DFT results

When N_O in ZnO (12.5% N doping) is calculated with HSE03, the calculated width of the largest electronic gap close to EF is 1.093 eV, the calculated energy separation between the highest filled and lowest empty states is 0.000 eV and the maximum atom-resolved spin moment is 0.470 μB. In the lab, undoped ZnO (P63mc) shows a band gap of 3.4 eV (0 K).
When HgAl₂S₄ (P4̄2m) is calculated with DFT-LDA, the calculated width of the largest electronic gap close to EF is 1.286 eV and the calculated energy separation between the highest filled and lowest empty states is 1.286 eV.
We ran DFT (PBEsol) on GaAlN₂ (Cm) and found that its calculated width of the largest electronic gap close to EF is 2.917 eV and its calculated energy separation between the highest filled and lowest empty states is 2.917 eV.
We ran r2SCAN+D4 on neutral V_Zn in MgZnSiO₄ (Imma) (28 atoms per supercell) and found that its calculated width of the largest electronic gap close to EF is 3.488 eV and its calculated energy separation between the highest filled and lowest empty states is 0.000 eV.
When a Zn dopant on a B site in zinc-blende BN (dopant: Zn, 12.5%) is calculated with revPBE+D3(BJ), the calculated width of the largest electronic gap close to EF is 3.526 eV and the calculated energy separation between the highest filled and lowest empty states is 0.000 eV. Experimentally, undoped BN (cubic, F-43m) has a band gap of 6.4 eV.
We ran DFT (PBE) on In substituting for Si (site 2 of 2) in ScSi2NbO8 (I-4m2) (1 in 6) and found that its calculated width of the largest electronic gap close to EF is 2.687 eV and its calculated energy separation between the highest filled and lowest empty states is 0.000 eV.
When In₃Al₂P₂As₃ (Cm) is calculated with HSE06 hybrid DFT, the calculated width of the largest electronic gap close to EF is 1.082 eV and the calculated energy separation between the highest filled and lowest empty states is 1.082 eV.
We ran DFT (PBEsol) on a neutral Ga vacancy in Al4GaN5 (R3m) (40-atom cell) and found that its calculated width of the largest electronic gap close to EF is 1.456 eV and its calculated energy separation between the highest filled and lowest empty states is 0.000 eV.
We ran DFT-LDA on Cd2Sn2GeO8 (P-1) and found that its calculated width of the largest electronic gap close to EF is 0.776 eV and its calculated energy separation between the highest filled and lowest empty states is 0.776 eV.
We ran DFT (PBEsol) on Hf_Y in M'-type YTaO₄ (1 out of 4) and found that its calculated width of the largest electronic gap close to EF is 3.638 eV and its calculated energy separation between the highest filled and lowest empty states is 0.000 eV. Experimentally, YTaO4 (P2/c) has an optical gap of 5.1 eV (at an unstated temperature, from absorption and luminescence, on a powder).
When As₂Se₃ (C2/m) is calculated with HSE06@PBE, the calculated width of the largest electronic gap close to EF is 0.963 eV and the calculated energy separation between the highest filled and lowest empty states is 0.963 eV. Experimentally, As2Se3 (P21/c) has a band gap of 1.99 eV (an indirect gap, at 10 K, by electroabsorption, on a single crystal).
We ran r2SCAN meta-GGA on Pb_In (site 2 of 3) in Sc₂In₃AlN₆ (Pm) (1 out of 6) (remark: doubtful: the moment doesn't fit the electron count, so bands are partly filled on this k-mesh) and found that its calculated width of the largest electronic gap close to EF is 0.630 eV and its calculated energy separation between the highest filled and lowest empty states is 0.000 eV.
We ran DFT-LDA on AlSb (P3m1) (ε_biaxial = +2.25%, strain plane (0001)) and found that its calculated width of the largest electronic gap close to EF is 0.568 eV and its calculated energy separation between the highest filled and lowest empty states is 0.568 eV. In experiments on unstrained AlSb (phase not stated), the band gap is 1.6 eV (indirect, conduction minimum at X).
When neutral V_Si (site 2 of 2) in GeSi₅N₈ (I4̄) (28 atoms per supercell) is calculated with HSE06 hybrid DFT, the calculated width of the largest electronic gap close to EF is 2.301 eV, the calculated energy separation between the highest filled and lowest empty states is 1.405 eV, the net spin magnetic moment per cell is 4 μB and the maximum atom-resolved spin moment is 0.518 μB.
We ran r2SCAN+D3(BJ) on F_O (next to 6 Mg) in Mg₃Zn₂O₅ (R3̄m) (6.67% F doping) and found that its calculated width of the largest electronic gap close to EF is 2.585 eV and its calculated energy separation between the highest filled and lowest empty states is 0.000 eV.
We ran DFT (PBEsol) on neutral V_Te in Cd₂SeTe (R3m) (28 atoms per supercell) and found that its calculated width of the largest electronic gap close to EF is 0.846 eV and its calculated energy separation between the highest filled and lowest empty states is 0.846 eV.